r2SCAN meta-GGA run on (100)-oriented Y2Ge3N4O3 surface [P-42_1m], 3.9 Å film finished: computed band gap = 2.11 eV
HSE06 hybrid DFT run on TaNb2C2 [R-3m] finished: near-Fermi-level density of states (DOS, window half-width ≈ 0.4 eV) = 0.309 states/eV per atom
r²SCAN+rVV10 run on Ba2TiSnO6 [P4/mmm] finished: atomic volume = 13.3 A^3/atom
DFT (PBEsol) run on LaTiPt2Zn [I-4m2] finished: lowest Γ-point phonon frequency excluding acoustic modes (imaginary reported as negative) = 79.19 1/cm
r²SCAN+SOC run on Y2Pt6Si [C2/m], (001) surface, 11.7 Å film finished: vacuum work function = 4.71 eV
r²SCAN+D3(BJ)-ATM run on bismuth niobate (BiNbO4) [P-1], point defect Hf_Nb (site 2 of 2), 1 in 4 finished: substitution energy = -0.12 eV
DFT (PBEsol) run on (110)-oriented MgZnS2 surface [I-42d], 7.8 Å film finished: surface energy = 0.57 J/m^2
TPSS run on Ge3Si4 [R-3m], point defect Ge_i[0], 42-atom cell, Si-rich (remark: doubtful: it includes the strain energy of another functional's geometry) finished: formation energy E_f = 3.40 eV
PBEsol+DMFT run on Y2Mn3NiSi4 [P-4m2] finished: largest local d moment surviving at long times in the paramagnet = 2.488 μ_B, maximum equal-time d-shell moment = 2.924 μ_B
optPBE-vdW run on In3Ga3S8 [Imm2], neutral In vacancy (6-fold site), 28-atom cell finished: near-Fermi-level density of states (DOS, window half-width ≈ 0.4 eV) = 0.117 states/eV per atom
r2SCAN meta-GGA run on CaZn2GaSi [I-4m2], point defect Au_Ga, 1 in 5 finished: near-Fermi-level density of states (DOS, window half-width ≈ 0.4 eV) = 0.256 states/eV per atom
rVV10+SOC run on BaGa [I4/mmm] finished: computed band gap = 0.00 eV
N12 run on Na3InCl6 [R3], Mg substituting for Na (site 3 of 3), 1 in 9 (remark: doubtful: the moment doesn't fit the electron count, so bands are partly filled on this k-mesh) finished: total magnetization of the cell = 0.778 μ_B, largest single-site spin moment (m_max) = 0.275 μ_B
SCAN+rVV10 run on MgV2Cl6 [C2/m] (remark: not the ground state; doubtful: it includes the strain energy of another functional's geometry) finished: formation energy = -1.91 eV atom⁻¹
r2SCAN meta-GGA run on (11-20)-oriented PdNiCuIn2 surface [P3m1], 8.6 Å film finished: vacuum work function = 4.45 eV
DFT (PBEsol) run on Sc2Ge2Te5 [Cm] finished: directionally averaged hole effective mass (harmonic mean) = 0.180 m_0, Hill-averaged shear modulus G_H = 28.51 GPa, Hill-averaged Young's modulus = 70.32 GPa, VRH Poisson's ratio = 0.233, aggregate compressional wave velocity V_P = 3.762 km/s
DFT (PBEsol) run on Mn4Fe2PtNi3 [P4mm] finished: bulk modulus K = 211 GPa
DSH run on Rb2Li2ThO4 [C2/m], point defect Ta_Th, 25% Ta finished: largest single-site spin moment (m_max) = 0.313 μ_B
DFT (PBEsol) run on Ru2RhCoAl4 [R-3m], point defect V_Co[0], 32-atom cell finished: near-Fermi-level density of states (DOS, window half-width ≈ 0.4 eV) = 0.504 states/eV per atom
HSE06 hybrid DFT run on (11-20)-oriented CsTlZn2Sb2 surface [P-3m1], 6.8 Å film finished: computed band gap = 0.93 eV
r2SCAN meta-GGA run on copper(II) tantalate (CuTa2O6) [Imm2], point defect Au_Cu, 1 in 4 finished: largest single-site spin moment (m_max) = 0.649 μ_B
r²SCAN+D3(BJ) run on BSeS [P-1], point defect Sb_Se, 1 in 12 finished: cell parameter a = 4.100 angstrom, unit-cell edge length b = 5.730 angstrom, c-axis length = 6.329 angstrom, mean separation between the doped site and its nearest neighbour (NN) = 2.210 angstrom, relative change in volume per atom = 1.170 %
r2SCAN meta-GGA run on Sr7Au3 [P6_3mc], point defect Ba_Sr (site 1 of 3), 3.57% Ba finished: near-Fermi-level density of states (DOS, window half-width ≈ 0.4 eV) = 0.792 states/eV per atom
DFT (PBEsol) run on Mg3RhGa2 [Immm] finished: lowest Γ-point phonon frequency excluding acoustic modes (imaginary reported as negative) = 74.72 1/cm
HSE06 hybrid DFT run on Pd2AuZn [P4/mmm] finished: near-Fermi-level density of states (DOS, window half-width ≈ 0.4 eV) = 0.215 states/eV per atom
DFT-LDA run on ZrTiV4Ge4 [P4/m] finished: near-Fermi-level density of states (DOS, window half-width ≈ 0.4 eV) = 0.677 states/eV per atom
r2SCAN meta-GGA run on La4AlSn3 [Pmm2], point defect Cd_Al, 1 in 4 finished: substitution energy = 0.26 eV
r²SCAN+SOC run on W4Mo4Si12GeC19 [R3m] finished: near-Fermi-level density of states (DOS, window half-width ≈ 0.4 eV) = 0.359 states/eV per atom
r2SCAN meta-GGA run on Pt5Cu [P4/mmm], point defect C_i[0], 24-atom cell finished: maximum change in position of a host atom = 0.427 angstrom
HISS run on ZrWMo2S8 [P3m1] finished: near-Fermi-level density of states (DOS, window half-width ≈ 0.4 eV) = 0.086 states/eV per atom
DSH run on delafossite ScCuO2 [R-3m], point defect Ag_Cu, 1 in 7 finished: computed largest gap near E_F = 4.522 eV, computed energy gap between occupied and unoccupied states = 4.522 eV; vs lab value: undoped ScCuO2 (3-layer polytype, R-3m): optical gap = 3.88 eV (powder, UV-vis absorption spectra)
HSE06 hybrid DFT run on Ba5Sr4 [I4/mmm], point defect Sr_i[0], 27-atom cell, Ba-rich (remark: doubtful: it includes the strain energy of another functional's geometry) finished: formation energy E_f = 2.07 eV